[r²SCAN] cubic PdSe2 (palladium diselenide) (Pa-3): average DOS within approximately ±0.4 eV of the Fermi level = 0.573 states/eV per atom
[GGA-PBE] trigonal ordered W0.375Mo0.625N (P-3m1), -2% biaxial strain in the (0001) plane: average DOS within approximately ±0.4 eV of the Fermi level = 0.382 states/eV per atom
[LAK] monoclinic Cr7MoN8 (Cm) (remark: doubtful): average DOS within approximately ±0.4 eV of the Fermi level = 0.549 states/eV per atom
[GGA-PBEsol] HfMo2N3 (P63/mmc): average DOS within approximately ±0.4 eV of the Fermi level = 0.331 states/eV per atom
[SCAN] rhombohedral RuCo2Ni2Si10 (R3m), at 4.5 GPa: average DOS within approximately ±0.4 eV of the Fermi level = 0.250 states/eV per atom
[GGA-PBE] C14 Laves phase NbFe2 (P63/mmc): average DOS within approximately ±0.4 eV of the Fermi level = 1.365 states/eV per atom, spin polarization near the Fermi level = -5.48 %, maximum spin magnetic moment on a single atom = 1.397 Bohr magnetons
[GGA-PBE] orthorhombic ordered Hf0.5Ti0.5VO4 (C222), -1.5% biaxial strain in the (010) plane, other dimensions held: average DOS within approximately ±0.4 eV of the Fermi level = 0.404 states/eV per atom, spin polarization near the Fermi level = 92.82 %, maximum spin magnetic moment on a single atom = 0.966 Bohr magnetons
[GGA-PBEsol] trigonal CoCu5Sn6 (P-3m1), +2% uniaxial strain along [1-100]: average DOS within approximately ±0.4 eV of the Fermi level = 0.466 states/eV per atom, elastic strain energy = 2.069 meV per atom, uniaxial tensile stress (negative in compression) = 1.573 GPa
[r²SCAN] orthorhombic WTiC (Pna21): average DOS within approximately ±0.4 eV of the Fermi level = 0.401 states/eV per atom
[r²SCAN] hexagonal ordered Pd2Ge0.5Si0.5 (P-6), -1.5% biaxial strain in the (0001) plane: average DOS within approximately ±0.4 eV of the Fermi level = 0.211 states/eV per atom, elastic strain energy = 3.133 meV per atom, average in-plane stress (tensile positive) = -2.365 GPa
[GGA-PBE] Co4Ni3Al7 (P3m1): average DOS within approximately ±0.4 eV of the Fermi level = 0.833 states/eV per atom, spin polarization near the Fermi level = -38.44 %, maximum spin magnetic moment on a single atom = 1.415 Bohr magnetons
[DFT-LDA] cubic ordered Hf0.5Zr0.5H2 (Fd-3m): average DOS within approximately ±0.4 eV of the Fermi level = 0.357 states/eV per atom
[DFT-LDA] hexagonal Pb3C2Ge (P63mc): average DOS within approximately ±0.4 eV of the Fermi level = 0.288 states/eV per atom
[revPBE] YBi2 (Cmce): average DOS within approximately ±0.4 eV of the Fermi level = 0.396 states/eV per atom
[vdW-DF] monoclinic Co3PtNi4Si4 (Pm), +1.2% shear strain between [010] and [100] (remark: doubtful): average DOS within approximately ±0.4 eV of the Fermi level = 0.619 states/eV per atom
[GGA-PBE] SnGe3 (Cm), +3% shear strain between [001] and [100]: average DOS within approximately ±0.4 eV of the Fermi level = 0.109 states/eV per atom, elastic strain energy = 2.317 meV per atom, τ_shear = 0.878 GPa
[GGA-PBEsol] tetragonal MnNi2Sb (P42/mmc) (remark: not the ground state): average DOS within approximately ±0.4 eV of the Fermi level = 0.600 states/eV per atom, spin polarization near the Fermi level = -10.19 %, maximum spin magnetic moment on a single atom = 3.563 Bohr magnetons
[GGA-PBE] monoclinic Ag11CuSn4 (Pm), -2% biaxial strain in the (001) plane (remark: doubtful: the k-mesh, or the interpolation on it, may be too coarse): average DOS within approximately ±0.4 eV of the Fermi level = 0.259 states/eV per atom
[GGA-PBE] hexagonal ordered Hf0.25Zr0.75N (P-6m2): average DOS within approximately ±0.4 eV of the Fermi level = 0.272 states/eV per atom
[GGA-PBEsol] CuAlCr4S8 (F-43m), at 4 GPa: average DOS within approximately ±0.4 eV of the Fermi level = 0.171 states/eV per atom, spin polarization near the Fermi level = 24.93 %, maximum spin magnetic moment on a single atom = 2.639 Bohr magnetons [observed: CuAlCr4S8 (F-43m) at ambient pressure: ordered moment = 2.2 μB (for Cr, 2 K, powder neutron diffraction)]
[WC] hexagonal Nb3AlC2 (P63/mmc), +2% biaxial strain in the (0001) plane: average DOS within approximately ±0.4 eV of the Fermi level = 0.357 states/eV per atom
[GGA-PBE] orthorhombic CaLaAuSi3 (Amm2), -2.25% biaxial strain in the (001) plane: average DOS within approximately ±0.4 eV of the Fermi level = 0.427 states/eV per atom
[GGA-PBE] trigonal Mn2FeO3 (P-3m1): average DOS within approximately ±0.4 eV of the Fermi level = 0.377 states/eV per atom, maximum spin magnetic moment on a single atom = 4.021 Bohr magnetons
[GGA-PBE] trigonal Mo2ZrN3 (P-3m1), +1% biaxial strain in the (0001) plane: average DOS within approximately ±0.4 eV of the Fermi level = 0.566 states/eV per atom, elastic strain energy = 3.620 meV per atom, average in-plane stress (tensile positive) = 5.497 GPa
[GGA-PBE] trigonal In3Ga2SbN6 (P3m1), on the lattice of In3Ga2AlN6: average DOS within approximately ±0.4 eV of the Fermi level = 0.170 states/eV per atom
[DFT-LDA] tetragonal W2MoO9 (P4/mmm): average DOS within approximately ±0.4 eV of the Fermi level = 0.107 states/eV per atom
[GGA-PBEsol] tetragonal Nb3SnS8 (P-4m2) (remark: doubtful): average DOS within approximately ±0.4 eV of the Fermi level = 0.699 states/eV per atom
[DFT-LDA] Ag5CuSn6 (P-3m1), -1.5% biaxial strain in the (0001) plane, other dimensions held: average DOS within approximately ±0.4 eV of the Fermi level = 0.327 states/eV per atom, average in-plane stress (tensile positive) = -3.242 GPa
[GGA-PBE] cubic ordered CuCdAs0.25P0.75 (P-43m): average DOS within approximately ±0.4 eV of the Fermi level = 0.101 states/eV per atom
[WC] B2 MgSc (Pm-3m), started as CsCl type: average DOS within approximately ±0.4 eV of the Fermi level = 1.108 states/eV per atom
[WC] FePtNi6 (Cmcm), +1.5% biaxial strain in the (010) plane: average DOS within approximately ±0.4 eV of the Fermi level = 1.193 states/eV per atom, spin polarization near the Fermi level = -51.96 %, maximum spin magnetic moment on a single atom = 2.884 Bohr magnetons
[GFN1-xTB (tight binding)] hexagonal NbW2MoSe8 (P-6m2), -1.5% biaxial strain in the (0001) plane: average DOS within approximately ±0.4 eV of the Fermi level = 0.292 states/eV per atom, elastic strain energy = 4.416 meV per atom, average in-plane stress (tensile positive) = -2.629 GPa